Computed values

DFT-LDA gives cubic calcium indate (Fd-3m) (-2.4% (001) biaxial strain) a calculated min. direct gap of 2.000 eV. In the lab, unstrained CaIn2O4 (orthorhombic, Pnma) shows a band gap of 3.88 eV (powder, diffuse reflectance).
DFT (PBEsol) predicts that Na3TeF (Pm-3m) has a min. optical phonon freq. at Γ (imag. as negative) of 107.8 1/cm, a relative permittivity εr (electronic contribution, averaged over directions) of 4.155, a direction-averaged n(0) of 2.038 and a double refraction (ne − no) of 0.000.
DFT (PBEsol) predicts that orthorhombic V2TiO5 (Cmcm) has a volume of 11 Å3/atom.
revTPSS predicts that rhombohedral NaTlS2 (R-3m) (remark: doubtful: it includes the strain energy of another functional's geometry) has a formation enthalpy of -0.6 eV/atom.
HSE06 hybrid DFT gives tetragonal Ta2CO (P4/mmm) a density of electronic states g(E) within roughly 0.2 eV on either side of the Fermi level of 0.342 states/eV per atom, an average vF of 7.779 10⁵ m/s, an elastic stiffness coefficient c11 of 406.4 GPa, an elastic stiffness coefficient c12 of 442.6 GPa, an elastic stiffness coefficient c13 of 98.07 GPa and an elastic stiffness coefficient c33 of 801.2 GPa.
AM05 predicts that BaCaPBr (R3m) has an electron effective mass m* of 0.52 m₀.
PET-OMat-S (machine-learned potential) gives tetragonal MgPd5Al4 (P4/mmm) an elastic stiffness coefficient c44 of 71.42 GPa, a Poisson's ratio (Hill) of 0.344, a speed of sound (longitudinal, polycrystalline) of 5.034 km s⁻¹, a polycrystalline shear wave velocity of 2.453 km s⁻¹ and a Debye temperature from elastic constants of 333.3 K.
r2SCAN+rVV10 gives trigonal Hf6N2O (P-31m) (same cell size and shape as Ti6N2O) a density of electronic states g(E) within roughly 0.2 eV on either side of the Fermi level of 0.560 states/eV per atom.
DFT (PBEsol) gives tetragonal InSn (P4/mmm) (-2% strain applied along the [100] axis) (remark: doubtful: the k-mesh, or the interpolation on it, may be too coarse) a min. optical phonon freq. at Γ (imag. as negative) of 19.17 1/cm.
G0W0+BSE gives hydrogen bromide phase III (under an applied pressure of 1.5 GPa) a ground-state direct-exciton binding energy of 0.804 eV, a lowest bright exciton energy of 6.249 eV and a 589 nm refractive index with excitonic contributions included of 1.855.
SevenNet-l3i5 (machine-learned potential) predicts that LiHfNO (Pmmn) has a volume of 11 Å3/atom.
HSE06 hybrid DFT predicts that GeSi6C (R3m) (+2.4% uniaxial strain along [1-100], other dimensions held) has a strain-induced change in total energy of 6.084 meV/atom and a stress along the uniaxial loading direction (positive for tension) of 4.436 GPa.
RS-DDH gives α-Bi2SeO5 a calculated min. direct gap of 4.537 eV.
TPSS predicts that PdPt2Bi2 (R-3m) (remark: doubtful: it includes the strain energy of another functional's geometry) has a formation enthalpy of -0.2 eV/atom.
DFT (PBEsol) gives hexagonal NiGaO3 (P63/mmc) (-1% (11-20) biaxial strain) a min. optical phonon freq. at Γ (imag. as negative) of 88.77 1/cm.
r2SCAN meta-GGA predicts that Ba3P2S8 (R-3m) (remark: without LO-TO splitting) has a highest-frequency Γ mode without LO–TO splitting of 570 1/cm.
r2SCAN meta-GGA predicts that tetragonal HfZr3Zn2 (P4mm) has a ρ of 7.992 g/cm³, a mean nearest-neighbour (NN) spacing of 2.911 Å, a cell parameter a of 3.272 Å, a lattice constant c of 11.32 Å and a mean distance d_avg of the 12 nearest atoms from the Zn site of 3.034 Å.
r2SCAN meta-GGA predicts that monoclinic Ta2Fe2MoNi (C2/m) has a ρ of 12.53 g/cm³, a mean nearest-neighbour (NN) spacing of 2.568 Å, a cell parameter a of 8.368 Å, a b lattice parameter of 4.845 Å, a lattice constant c of 4.981 Å and a conventional unit cell angle β of 124.5 degrees.
optB88-vdW predicts that cubic Sc2NiZn (Fm-3m) has a formation enthalpy of -0.5 eV/atom.
OFR2 predicts that Ga4AsSb3 (Pmm2) has a volume of 27 Å3/atom.
r2SCAN meta-GGA gives trigonal Be4CdZn3Se8 (P3m1) an electron effective mass m* of 0.20 m₀.
HISS+SOC predicts that trigonal InGa4AlSb6 (P3m1) has a calculated min. direct gap of 0.551 eV.
HSE06 hybrid DFT gives cubic Y6InBiO2 (Fm-3m) a density of electronic states g(E) within roughly 0.4 eV on either side of the Fermi level of 0.735 states/eV per atom.
DFT (PBEsol) predicts that tetragonal MnCo5As (P4/mmm) (remark: doubtful: the cells may be in different spin or electronic states, so their differences needn't come from the stated change) has a total magnetic moment per atom of 0.1 μ_B/atom.
DFT (PBEsol) gives orthorhombic Ni4GaAlSn2 (Pmmm) (remark: without LO-TO splitting) a highest-frequency Γ mode without LO–TO splitting of 283 1/cm.
r2SCAN meta-GGA gives Mo2N (I41/amd) a ρ of 9.534 g/cm³, a mean nearest-neighbour (NN) spacing of 2.089 Å, a cell parameter a of 4.257 Å, a lattice constant c of 7.916 Å and a mean distance d_avg of the 3 nearest atoms from the Mo site of 2.117 Å. In the lab, Mo2N (I41/amd) shows a density of 9.3 g/cm³ (β, tetragonal) and a = 4.21, c = 8.06 Å (tetragonal).
DFT (PBEsol) predicts that rhombohedral Li2BaMg2Ga2 (R-3m) (remark: without LO-TO splitting) has a highest-frequency Γ mode without LO–TO splitting of 361 1/cm.
Stillinger-Weber (force field) gives tetragonal Cd5STe4 (I-4) (+1.12% [001]/[110] shear strain) (remark: without LO-TO splitting) a highest-frequency Γ mode without LO–TO splitting of 335 1/cm.
r2SCAN meta-GGA gives rhombohedral Sn3Pb6Si (R3m) a ρ of 7.186 g/cm³, a mean nearest-neighbour (NN) spacing of 2.848 Å, a cell parameter a of 4.722 Å, a lattice constant c of 58.43 Å and a mean distance d_avg of the 4 nearest atoms from the Pb site of 2.923 Å.
AM05 gives monoclinic CaSe2 (C2/c) a volume of 25 Å3/atom.
r2SCAN meta-GGA gives SnPb5SiO8 (Imm2) an electron effective mass m* of 0.48 m₀.
r2SCAN meta-GGA gives tetragonal Cu4ZrS4 (I-42m) (remark: without LO-TO splitting) a highest-frequency Γ mode without LO–TO splitting of 426 1/cm.